## Ge₂VF₈ (No. 12)
HSE06+D3(BJ) results
theoretical widest band gap in the vicinity of the Fermi level: 2.827 eV
theoretical energy gap between occupied and unoccupied states: 2.827 eV
maximum site-projected spin moment: 0.833 μB

## Hg₂WO₄ (No. 15)
LDA results
theoretical widest band gap in the vicinity of the Fermi level: 1.744 eV
theoretical energy gap between occupied and unoccupied states: 1.744 eV

## Al₃B₂P₃As₂ (No. 160), neutral antisite aluminum on the boron sublattice (next to 1 P), periodic cell with 70 atoms
HSE12s results
remark: doubtful: the step to a band edge, which was taken from another method's bands, may not hold here
theoretical widest band gap in the vicinity of the Fermi level: 1.386 eV
theoretical energy gap between occupied and unoccupied states: 1.386 eV

## NaAg₃HfS₄ (No. 215)
HSE06 results
theoretical widest band gap in the vicinity of the Fermi level: 2.394 eV
theoretical energy gap between occupied and unoccupied states: 2.394 eV

## Mg₂CdZnO₄ (No. 123), neutral missing oxygen atom (next to 1 Cd, 3 Mg and 2 Zn), periodic cell with 32 atoms
PBEsol+D3(BJ) results
theoretical widest band gap in the vicinity of the Fermi level: 1.205 eV
theoretical energy gap between occupied and unoccupied states: 1.205 eV

## wurtz-stannite Cu₂CdSiS₄, substitutional platinum on the cadmium site, 1 in every 4 substituted
HSE06 results
theoretical widest band gap in the vicinity of the Fermi level: 1.327 eV
theoretical energy gap between occupied and unoccupied states: 0.560 eV
experiment: undoped Cu2CdSiS4 (orthorhombic, Pmn21): band gap = 2.45 eV

## Rb₂ScInCl₆ (No. 148), neutral missing chlorine atom, periodic cell with 30 atoms
r2SCAN+D3(BJ)-ATM results
theoretical widest band gap in the vicinity of the Fermi level: 2.100 eV
theoretical energy gap between occupied and unoccupied states: 0.855 eV

## InS (No. 58)
SOGGA11 results
theoretical widest band gap in the vicinity of the Fermi level: 1.946 eV
theoretical energy gap between occupied and unoccupied states: 1.946 eV
experiment: band gap = 1.9 eV (single crystal, 300 K, optical measurements)

## Sr₂ScSbO₆ (No. 87)
r²SCAN results
theoretical widest band gap in the vicinity of the Fermi level: 4.487 eV
theoretical energy gap between occupied and unoccupied states: 4.487 eV

## MgB₂C₂ (No. 58), neutral missing magnesium atom, periodic cell with 60 atoms
HSE06 results
theoretical widest band gap in the vicinity of the Fermi level: 1.926 eV
theoretical energy gap between occupied and unoccupied states: 0.000 eV

## Zn₂SiGeP₄ (No. 82), neutral antisite phosphorus on the zinc sublattice (site 1 of 2), periodic cell with 40 atoms
HSE06 results
theoretical widest band gap in the vicinity of the Fermi level: 0.944 eV
theoretical energy gap between occupied and unoccupied states: 0.000 eV

## MgPbSn2Te4 (P2/m), neutral Te vacancy (next to 1 Mg, 2 Pb and 3 Sn), 32-atom cell
HSE06 results
theoretical widest band gap in the vicinity of the Fermi level: 0.245 eV
theoretical energy gap between occupied and unoccupied states: 0.245 eV

## half-Heusler TiPtGe (F-43m), La substituting for Ti, 1 in 8
B3PW91 results
theoretical widest band gap in the vicinity of the Fermi level: 1.276 eV
theoretical energy gap between occupied and unoccupied states: 0.000 eV

## In5GaN6 (Cm)
r2SCAN+rVV10 results
theoretical widest band gap in the vicinity of the Fermi level: 0.221 eV
theoretical energy gap between occupied and unoccupied states: 0.221 eV

## CsRbAuP (No. 38), neutral missing gold atom, periodic cell with 32 atoms
HSE06 results
theoretical widest band gap in the vicinity of the Fermi level: 0.836 eV
theoretical energy gap between occupied and unoccupied states: 0.085 eV
net spin magnetisation per cell: 1 μB
maximum site-projected spin moment: 0.360 μB

## ramsdellite TiO₂ (No. 62), substitutional lithium on the titanium site, 1 in every 8 substituted
r2SCANh results
theoretical widest band gap in the vicinity of the Fermi level: 1.667 eV
theoretical energy gap between occupied and unoccupied states: 1.667 eV
net spin magnetisation per cell: 3 μB
maximum site-projected spin moment: 1.072 μB
experiment: undoped TiO2 (anatase, I41/amd): band gap = 3.28 eV (commercial powder, 9 m2/g)

## Cu₃VSe₂Te₂ (No. 35), neutral missing copper atom (site 1 of 2), periodic cell with 32 atoms
HSE06 results
theoretical widest band gap in the vicinity of the Fermi level: 1.160 eV
theoretical energy gap between occupied and unoccupied states: 0.000 eV

## ordered Cd₀.₅Hg₀.₅S (No. 122), neutral missing sulfur atom, periodic cell with 32 atoms
evGW0@PBEsol results
theoretical widest band gap in the vicinity of the Fermi level: 1.478 eV
theoretical energy gap between occupied and unoccupied states: 1.478 eV

## Zn4SSe3 (P-4m2), Al substituting for Zn (next to 4 Se), 1 in 16
r2SCAN+rVV10 results
theoretical widest band gap in the vicinity of the Fermi level: 1.957 eV
theoretical energy gap between occupied and unoccupied states: 0.000 eV

## MgCd4S2Te3 (R3m)
HSE06 results
theoretical widest band gap in the vicinity of the Fermi level: 0.972 eV
theoretical energy gap between occupied and unoccupied states: 0.972 eV

## beta-Bi₂Ti₄O₁₁
optB88-vdW results
theoretical widest band gap in the vicinity of the Fermi level: 2.105 eV
theoretical energy gap between occupied and unoccupied states: 2.105 eV
experiment: Bi2Ti4O11 (monoclinic, C2/c): optical gap = 3.24 eV (powder, UV-Vis diffuse reflectance)

## RbMnO₂ (No. 2), neutral missing oxygen atom (site 4 of 6), periodic cell with 24 atoms
r2SCAN+rVV10 results
remark: not the ground state; doubtful: the run may have ended in a false, metastable or unconverged electronic or spin state
theoretical widest band gap in the vicinity of the Fermi level: 0.860 eV
theoretical energy gap between occupied and unoccupied states: 0.860 eV

## Ge₂Bi₂Te₅ (No. 1)
PBE0 results
theoretical widest band gap in the vicinity of the Fermi level: 1.222 eV
theoretical energy gap between occupied and unoccupied states: 1.222 eV

## Zn₂SnSe₄ (No. 111), neutral missing selenium atom, periodic cell with 28 atoms
HSE06 results
theoretical widest band gap in the vicinity of the Fermi level: 1.612 eV
theoretical energy gap between occupied and unoccupied states: 1.612 eV